DFT results

Q: What does r2SCAN meta-GGA give for ScRu2Si2 (Pbcm) (no spin)?
A: The volume is 14.6 Å³ per atom.

Q: What does r2SCAN meta-GGA give for GaO(OH) (R3m)?
A: The energy of formation is -1.70 eV per atom.
When GaO(OH) (Pnma) is measured, the formation enthalpy is -705.1 kJ/mol (powder, from solubility measurements and heat-capacity entropy).

Q: What does r2SCAN meta-GGA give for SnSiTe5 (#82)?
A: The volume is 32.2 Å³ per atom.

Task: estimate the r2SCAN, of the electrons alone, at long wavelengths result for TlAgZrTe3 (#36).
Answer: refractive index 3.726 and birefringence 0.717